Simulation summary

1. orthorhombic ZnGeN2 (Pna21): DFT-PBE cell volume per atom 11.8 Å3/atom; vs expt.: volume 11.40 Å³/atom (diffraction)